Simulation summary

[r2SCAN+rVV10] V₃Ni₂ [I4/mmm], uniaxial strain ∥ [001]: +2%: density of states within about 0.2 eV of the Fermi level = 0.846 states/eV per atom, energy relative to the unstrained cell = 4.569 meV/atom, uniaxial stress, positive in tension = 6.119 GPa
[DFT (PBEsol)] orthorhombic SrPbO₃ [Pnma]: computed band gap = 0.90 eV; vs experiment: band gap 1.76 eV (optical)
[DFT (PBEsol)] LiLaNI [R3m] (remark: doubtful): mean electron effective mass = 0.40 m_e
[SCAN+rVV10] Mg₂CdZn₃Te₆ [P3m1]: volume = 30.7 Å³/atom
[HSE06 hybrid DFT] Fe₃CoNi [Cmcm] (remark: doubtful: it relaxed to a cell whose proportions differ from the given one's by over 8%): volume = 12.0 Å³/atom
[HSE06 hybrid DFT] NbRuCuAl [F4̄3m] (remark: without LO-TO splitting): highest zone-center phonon frequency = 283 cm-1
[SevenNet-l3i5+D3(BJ) (machine-learned potential)] IrSF [P3m1], P = 2 GPa (remark: without LO-TO splitting): highest zone-center phonon frequency = 438 cm-1
[DFT (PBEsol)] Rb₂AuCuTe₂ [P6̄m2]: shear modulus (Hill average) = 15.68 GPa, Young's modulus (Hill average) = 40.38 GPa, elastic constant C11 = 79.39 GPa, elastic constant C12 = 45.78 GPa, elastic constant C13 = 11.27 GPa, elastic constant C33 = 33.52 GPa
[DFT (PBEsol)] SrPdF₆ [Fm3̄m], (001)-plane biaxial strain: +3%, cell clamped out of plane: lowest optical phonon at the zone centre (negative if imaginary) = 32.21 cm⁻¹, mean electronic relative permittivity = 2.208, long-wavelength refractive index (mean over directions) = 1.486, birefringence (extraordinary less ordinary index) = 0.007
[r2SCAN meta-GGA] Li₃NbO₄ [I4̄2m]: density = 3.260 g/cm³, mean distance to the nearest neighbour = 1.900 Å, lattice constant a = 4.509 Å, lattice constant c = 8.907 Å, mean distance from the Nb site to its 4 nearest neighbours = 1.854 Å
[DFT (PBEsol)] Ru₃InSiGe [I4/mmm]: formation energy = -0.33 eV/atom
[r2SCAN meta-GGA] FeAl [Imma], (001)-plane biaxial strain: +1%: lowest optical phonon at the zone centre (negative if imaginary) = 107.2 cm⁻¹
[PET-OMat-S (machine-learned potential)] NiCuZnAl [F4̄3m]: lowest optical phonon at the zone centre (negative if imaginary) = 147.9 cm⁻¹
[r2SCAN meta-GGA] SrAu₂Al₂ [I4/mmm]: lattice constant a = 4.348 Å, lattice constant c = 11.37 Å, density = 8.273 g/cm³, mean distance to the nearest neighbour = 2.747 Å
[N12] Rb₂LiInF₆ [Fm3̄m]: volume = 14.7 Å³/atom
[r2SCAN meta-GGA] CdMg3ZnS2Te3 [Cm], -2.4% biaxial strain in the (001) plane: longest distance from Te to its first shell of neighbours = 2.832 Å, strain normal to the (001) plane = 2.746 %
[r2SCAN+rVV10] Sn₂HfSiO₆ [R3]: volume = 15.1 Å³/atom
[DFT (PBEsol)] MoNb₆In [Pm3̄] (remark: without LO-TO splitting): highest zone-center phonon frequency = 266 cm-1
[GFN1-xTB (tight binding)] Al2B5N6P [R3m], +1.5% biaxial strain in the (0001) plane: volume = 8.5 Å³/atom
[HSE03] Fe2CoB2 [P2/m] (remark: doubtful: the cell isn't fully relaxed): net magnetic moment = 1.51 μB/atom
[DFT (PBEsol)] Zr₂VSi₂ [P4/mbm]: formation energy = -0.83 eV/atom
[r2SCAN meta-GGA] ordered Mg₀.₅Zn₀.₅Se [Pmn2₁]: mean distance from Zn to its 4 nearest neighbours = 2.476 Å
[PET-OMat-S (machine-learned potential)] PtMn [R3̄m] (remark: not the ground state; without LO-TO splitting): highest zone-center phonon frequency = 339 cm-1
[Stillinger-Weber (force field)] Zn₅S₃TeSe [P1]: volume = 22.3 Å³/atom
[DFT (PBEsol)] CaLi₂InS₄ [I4̄2m], keeping the CaAg₂InS₄ lattice: density of states within about 0.2 eV of the Fermi level = 0.880 states/eV per atom
[HSE06 hybrid DFT] Ta₂WSiC₄ [P3m1]: volume = 12.7 Å³/atom
[optB88-vdW] ordered Hf₀.₅Zr₀.₅Zn [P4mm]: formation energy = -0.16 eV/atom
[r2SCAN meta-GGA] GaAl₂P₃ [I4̄m2], +2.4% strain along the [001] axis, no transverse cell relaxation: mean distance to the nearest neighbour = 2.385 Å, shortest distance from Al to its first shell of neighbours = 2.384 Å, longest distance from Al to its first shell of neighbours = 2.387 Å
[DFT (PBEsol)] NaVCl6 [R-3] (remark: without LO-TO splitting): highest zone-center phonon frequency = 340 cm-1
[optB88-vdW] BaSrTiTe₂Se₂ [P2₁]: volume = 34.3 Å³/atom
[DFT (PBEsol)] Ba₃LaO₄ [C2/m], (001)-plane biaxial strain: -3%: volume = 18.6 Å³/atom
[DFT (PBEsol)] NbCoSn [F4̄3m]: bulk modulus = 173 GPa